Calculated properties

ordered GaTe0.25Se0.75 (space group P3m1) / PBE+D3(BJ) / theoretical max. energy gap near EF: 0.445 eV / theoretical HOMO-LUMO energy gap ΔEHL: 0.445 eV
low kalsilite (AlKSiO4) / PBE0 / theoretical max. energy gap near EF: 7.120 eV / theoretical HOMO-LUMO energy gap ΔEHL: 7.120 eV
Zr3N4 (space group I-43d) / mBJ / theoretical max. energy gap near EF: 2.208 eV / theoretical HOMO-LUMO energy gap ΔEHL: 2.208 eV [experiment: Zr3N4 (phase not stated): band gap = 2.2 eV (approximate value)]
In6SbAs2P3 (space group P31m) / DFT (r2SCAN) / theoretical max. energy gap near EF: 0.271 eV / theoretical HOMO-LUMO energy gap ΔEHL: 0.271 eV
AlSb (space group Cmc21), at a (11-20) biaxial strain of +0.5% / rev-vdW-DF2 / theoretical max. energy gap near EF: 0.940 eV / theoretical HOMO-LUMO energy gap ΔEHL: 0.940 eV [experiment: unstrained AlSb (F-43m): band gap = 1.58 eV (indirect)]
wurtzite AlAs (space group P63mc) / hybrid DFT (HSE06) / theoretical max. energy gap near EF: 2.459 eV / theoretical HOMO-LUMO energy gap ΔEHL: 2.459 eV [experiment: AlAs (F-43m): band gap = 2.15 eV (300 K)]
ordered Sn0.5Si0.5O2 (space group P21), F_O (site 3 of 8), sublattice concentration 1/16 / PBE+D3 / theoretical max. energy gap near EF: 2.774 eV / theoretical HOMO-LUMO energy gap ΔEHL: 0.000 eV
Sr4Te3S (space group Pm-3m) / mBJ / theoretical max. energy gap near EF: 2.601 eV / theoretical HOMO-LUMO energy gap ΔEHL: 2.601 eV
WMoSe4 (space group P-6m2), under +2.4% of biaxial strain in the (0001) plane / r2SCAN0 / theoretical max. energy gap near EF: 1.948 eV / theoretical HOMO-LUMO energy gap ΔEHL: 1.948 eV [experiment: Mo0.5W0.5Se2 (monolayer, P63/mmc): optical gap = 1.57 eV (monolayer, 300 K, photoluminescence)]
calcite-type GaBO3, neutral H_i, supercell of 40 atoms / DFT-PBEsol / theoretical max. energy gap near EF: 4.110 eV / theoretical HOMO-LUMO energy gap ΔEHL: 0.000 eV
cubic BAs, neutral B_As, supercell of 32 atoms / GFN1-xTB (tight binding) / theoretical max. energy gap near EF: 1.163 eV / theoretical HOMO-LUMO energy gap ΔEHL: 0.000 eV [experiment: undoped BAs (zincblende, F-43m): band gap = 1.83 eV (single crystal, UV-Vis transmission)]
SiO2 (space group I41/amd), N_O, 25% N substitution / hybrid DFT (HSE06) / theoretical max. energy gap near EF: 3.747 eV / theoretical HOMO-LUMO energy gap ΔEHL: 2.483 eV / total spin moment ms of the cell: 1 Bohr magnetons / largest single-site spin moment (m_max): 0.619 Bohr magnetons [experiment: undoped SiO2 (hexagonal, P3121): band gap = 8.9 eV (direct)]
MoSeTe (space group P-6m2), Bi_Se, sublattice concentration 1/8 / DFT (r2SCAN) / theoretical max. energy gap near EF: 0.587 eV / theoretical HOMO-LUMO energy gap ΔEHL: 0.000 eV
anti-CdCl2-type Cs2O (space group R-3m), F_O, 25% F doping, +2% biaxial strain in the (0001) plane / hybrid DFT (HSE06) (remark: doubtful: the moment doesn't fit the electron count, so bands are partly filled on this k-mesh) / theoretical max. energy gap near EF: 1.101 eV / theoretical HOMO-LUMO energy gap ΔEHL: 0.000 eV / total spin moment ms of the cell: 0.506 Bohr magnetons / largest single-site spin moment (m_max): 0.005 Bohr magnetons [experiment: undoped Cs2O (R-3m): band gap = 2.0 eV (approximate)]
vacancy-ordered double perovskite TiCs2Cl6 / PBE0 / theoretical max. energy gap near EF: 4.431 eV / theoretical HOMO-LUMO energy gap ΔEHL: 4.431 eV [experiment: TiCs2Cl6 (Fm-3m): optical gap = 2.54 eV (film, optical absorption onset)]
W3S4Se2 (space group Cm), Cl_S (site 1 of 4), 8.33% Cl substitution / r2SCAN+D3(BJ)-ATM / theoretical max. energy gap near EF: 1.052 eV / theoretical HOMO-LUMO energy gap ΔEHL: 0.000 eV
ordered Ga0.8Al0.2P (space group Imm2) / DFT (r2SCAN) / theoretical max. energy gap near EF: 1.986 eV / theoretical HOMO-LUMO energy gap ΔEHL: 1.986 eV
Bi3Sb3Se4Te5 (space group P1), As_Se (next to 3 Bi), sublattice concentration 1/8 / DFT (r2SCAN) / theoretical max. energy gap near EF: 0.360 eV / theoretical HOMO-LUMO energy gap ΔEHL: 0.000 eV
ordered In0.5GaAl0.5O3 (space group R3), neutral Al_Ga (site 1 of 2), supercell of 40 atoms / HSE06@PBE / theoretical max. energy gap near EF: 4.361 eV / theoretical HOMO-LUMO energy gap ΔEHL: 4.361 eV
wurtzite GaP (space group P63mc), In_Ga, sublattice concentration 1/18 / PBE0@PBE / theoretical max. energy gap near EF: 2.752 eV / theoretical HOMO-LUMO energy gap ΔEHL: 2.752 eV [experiment: GaP (P63mc): band gap = 2.19 eV (nanostructure, film, 10 K, photoluminescence excitation)]
defect chalcopyrite In2CdTe4 (space group I-4), Sb_Cd, sublattice concentration 1/5 / DFT (r2SCAN) / theoretical max. energy gap near EF: 1.206 eV / theoretical HOMO-LUMO energy gap ΔEHL: 0.000 eV [experiment: undoped In2CdTe4 (I-4): band gap = 1.26 eV]
SnTiS2Se2 (space group P3m1), neutral v_Se (next to 3 Ti), supercell of 24 atoms / r2SCAN+D3(BJ) / theoretical max. energy gap near EF: 0.332 eV / theoretical HOMO-LUMO energy gap ΔEHL: 0.000 eV
ordered In0.5Al0.5N (space group P3m1) / DFT-PBEsol / theoretical max. energy gap near EF: 0.302 eV / theoretical HOMO-LUMO energy gap ΔEHL: 0.302 eV [experiment: In0.5Al0.5N (alloy, wurtzite, P63mc): optical gap = 2.56 eV (film, sputtered on sapphire, degenerate n-type 10^20-10^21 cm-3, Burstein-Moss shifted)]
GaB2As3 (space group P3m1) / PBE0 / theoretical max. energy gap near EF: 1.613 eV / theoretical HOMO-LUMO energy gap ΔEHL: 1.613 eV
Y2CN3Br (space group Cmmm), O_N (next to 1 C), 16.7% O substitution / DFT (LDA) / theoretical max. energy gap near EF: 1.654 eV / theoretical HOMO-LUMO energy gap ΔEHL: 0.000 eV
AlGa2N3 (space group Immm) / HSEsol / theoretical max. energy gap near EF: 2.579 eV / theoretical HOMO-LUMO energy gap ΔEHL: 2.579 eV [experiment: AlGa2N3 (alloy, P63mc): band gap = 4.09 eV (film, photoluminescence peak)]
Zn3SSe2 (space group P3m1) / HSE06@PBE / theoretical max. energy gap near EF: 2.519 eV / theoretical HOMO-LUMO energy gap ΔEHL: 2.519 eV
chalcopyrite AlCuS2 (space group I-42d) / B3LYP / theoretical max. energy gap near EF: 3.404 eV / theoretical HOMO-LUMO energy gap ΔEHL: 3.404 eV [experiment: band gap = 3.5 eV (optical absorption and thermoreflectance)]
ordered Cd0.5Zn0.5Se0.5Te0.5 (space group R3m), Ag_Zn, sublattice concentration 1/7 / DFT-PBE / theoretical max. energy gap near EF: 0.319 eV / theoretical HOMO-LUMO energy gap ΔEHL: 0.000 eV
HfGeSi2O8 (space group Pmm2), neutral v_O (site 4 of 8), supercell of 24 atoms / HSE06@PBE / theoretical max. energy gap near EF: 3.261 eV / theoretical HOMO-LUMO energy gap ΔEHL: 3.261 eV
K2Sb4S7 (space group C2/c), Si_Sb (4-fold site), sublattice concentration 1/8 / DFT-PBEsol / theoretical max. energy gap near EF: 0.656 eV / theoretical HOMO-LUMO energy gap ΔEHL: 0.000 eV
ZnS (space group Cm), Cd_Zn (site 5 of 5), sublattice concentration 1/15 / HSE06@PBE / theoretical max. energy gap near EF: 3.262 eV / theoretical HOMO-LUMO energy gap ΔEHL: 3.262 eV [experiment: ZnS (sphalerite, F-43m): band gap = 3.8 eV (p-type)]